First-principles data

| Formula | Space group | System | Functional | Remark | Magnetic moment per atom [μB/atom] | experimental value |
|---|---|---|---|---|---|---|
| tetragonal Ti₄CoCu₈Al₃ | P4/mmm | at 12 GPa | DFT-HSE06 | doubtful: the cell isn't fully relaxed | 0.37 | - |
| tetragonal V₅MnFe₄ | P4/mmm | - | DFT-PBEsol | - | 0.29 | - |
| monoclinic Mn₃FeB₃C | Pm | - | HISS | - | 1.38 | - |
| orthorhombic Ti₆CrOsRu₄ | Immm | - | DFT-r2SCAN | - | 0.12 | - |
| orthorhombic VTe | Cmcm | -2% biaxial strain in the (001) plane | PBEsol+U | - | 0.00 | - |
| tetragonal FeRhPd₂ | P4/mmm | on the lattice of FeRhNi2 | DFT-HSE06 | - | 1.23 | - |
| hexagonal RhCo₇ | P6̄m2 | +1.2% biaxial strain in the (11-20) plane | DFT-HSE06 | - | 1.81 | - |
| rhombohedral MgNiC₂O₆ | R3̄ | - | DFT-PBEsol | - | 0.20 | - |
| tetragonal La₂MnPd₃P₄ | P4̄m2 | - | HISS | not the ground state | 0.45 | - |
| Fe7Co5PdNi | P4mm | - | DFT-r2SCAN | - | 2.19 | - |
| FeRh4AgGa2 | P4/mmm | - | MGGAC | - | 0.61 | - |
| hexagonal CeZnCd | P6̄2m | - | PBEsol+SOC | doubtful | 0.16 | - |
| monoclinic La₂CoPtO₆ | P2₁/c | spins ferromagnetic | LMBJ | - | 0.30 | - |
| trigonal PrAg₃Sb₂ | P3̄m1 | - | PBEsol+SOC | - | 0.34 | - |
| cubic TiCo₃ | Fm3̄m | - | DFT (LDA) | - | 0.69 | - |
| IrCo6Pt5 | Cmmm | - | DFT-HSE06 | - | 1.27 | - |
| cubic CuTi | Pm3̄m | on the lattice of CuZr | DFT-PBEsol | doubtful | 0.48 | - |
| rhombohedral MnRh₂Al₄ | R3̄m | on the lattice of MnCo2Al4 | DFT-PBEsol | - | 0.41 | - |
| hexagonal FeCo₄Ni | P6/mmm | on the lattice of FeCo4Pt | HISS | - | 1.92 | - |
| trigonal Nb₂Co | P3̄m1 | -2% biaxial strain in the (0001) plane | DFT-r2SCAN | - | 0.42 | - |
| AgMnF3 | Pm-3m | - | DFT-HSE06 | - | 1.00 | - |
| Cr2Pd3Pt3 | Fmmm | spins alternating (010) planes | DFT-PBEsol | - | 0.00 | - |
| Co4Pd3Ni3 | P3m1 | -1% uniaxial strain along [11-20] | DFT-r2SCAN | - | 1.09 | - |
| tetragonal SmSc₂O₄Cl | P4/mmm | - | LDA+U+SOC | - | 0.62 | - |
| tetragonal Pd₄CoNi₄ | I4/mmm | - | HSE12s | - | 0.76 | - |
| orthorhombic FeCoPtNi | Pmmm | +1% biaxial strain in the (001) plane | DFT-PBEsol | - | 1.40 | unstrained Fe0.25Co0.25Ni0.25Pt0.25 (alloy, Fm-3m): saturation moment per atom 1.464 μB (magnetization isotherm at 50 K) |
| hexagonal NdCuAl | P6̄2m | - | DFT-r2SCAN | - | 1.14 | saturation moment per atom 0.6 μB (Fe2P type, printed per rare-earth atom) |
| MnPt7 | I4/mmm | +1.5% uniaxial strain along [110] | DFT-PBEsol | - | 0.55 | - |
| orthorhombic Fe₁₄AlSi | Cmmm | - | DFT-HSE06 | - | 2.48 | - |
| tetragonal NpOSe | P4/nmm | +0.8% uniaxial strain along [100] | DFT-HSE06 | doubtful: the cells may be in different spin or electronic states, so their differences needn't come from the stated change | 1.00 | - |
| rhombohedral Sc₂Ru₃Co | R3̄m | +2% uniaxial strain along [0001], other dimensions held | DFT (LDA) | - | 0.00 | - |
| cubic TaNi | Pm3̄m | on the lattice of TaCu | DFT-PBEsol | - | 0.00 | - |